Calculated properties

1. GaAl3AsP3 [P3m1, no. 156]: DFT-HSE06 V/N 21.1 Å^3/atom
2. ZrVNi2Ge4 [P4mm, no. 99]: DFT-r2SCAN V/N 14.9 Å^3/atom
3. RbAlAsH [P3m1, no. 156]: WC V/N 22.6 Å^3/atom
4. 2H-SnS2 [P-3m1]: DFT (LDA) V/N 21.7 Å^3/atom
5. Sr2CdB2O6 [C2/m, no. 12]: DFT-HSE06 V/N 12.4 Å^3/atom
6. Hf4SnC2Se [P-6m2, no. 187]: MS1 V/N 16.4 Å^3/atom
7. β-V2O5 [P21/m], -1.2% uniaxial strain along [100]: DFT (LDA) V/N 10.7 Å^3/atom [lab value: unstrained V2O5 (Pmmn): volume = 12.80 Å³/atom (292 K, diffraction)]
8. gamma-diindium trisulfide [P-3m1, no. 164]: DFT (LDA) V/N 21.5 Å^3/atom [lab value: In2S3 (R-3c): volume = 21.83 Å³/atom (diffraction)]
9. Bi3SbSe6 [R3m, no. 160]: DFT (LDA) V/N 26.8 Å^3/atom
10. NiAuAg2 [R3m, no. 160]: HISS V/N 16.3 Å^3/atom
11. mercuric tungstate (HgWO4) [I4_1/a, no. 88]: N12 V/N 13.0 Å^3/atom [lab value: HgWO4 (C2/c): volume = 13.47 Å³/atom (295 K, diffraction)]
12. CuHg2AlS4 [I-42m, no. 121]: PBEsol+D3(BJ) V/N 21.1 Å^3/atom
13. zinc-blende tin monocarbide: AM05+SOC V/N 16.1 Å^3/atom
14. Ga3AlPAs3 [P3m1, no. 156], (0001) biaxial strain, ε = +2%: mBEEF V/N 23.2 Å^3/atom
15. half-Heusler ZrPdSn, (111) biaxial strain, ε = -1%: DFT-r2SCAN V/N 21.2 Å^3/atom [lab value: unstrained ZrPdSn (F-43m): volume = 21.05 Å³/atom (diffraction)]
16. Ti4CoPd [Cmmm]: DFT-r2SCAN V/N 15.0 Å^3/atom
17. CaIn4BiSb [Cm, no. 8]: DFT (LDA) V/N 25.9 Å^3/atom
18. Cu2Ge [P-62m, no. 189]: optB88-vdW V/N 13.9 Å^3/atom
19. Ni8Sn [I4/mmm, no. 139]: HSE03 (remark: doubtful: it relaxed to a cell whose proportions differ from the given one's by over 8%) V/N 12.1 Å^3/atom
20. InAl3P2SbAs [Amm2, no. 38]: r²SCAN+SOC V/N 24.4 Å^3/atom
21. WSSe [R3m], at 6 GPa: DFT (LDA) V/N 16.7 Å^3/atom
22. Fe6Sn3SiGe2 [Immm, no. 71]: DFT-r2SCAN V/N 13.1 Å^3/atom
23. TiNiCuAl [F-43m, no. 216], (001) biaxial strain, ε = +1%: optB86b-vdW V/N 13.1 Å^3/atom
24. LuScTi4Co6 [I4/mmm, no. 139]: r²SCAN+rVV10 V/N 14.2 Å^3/atom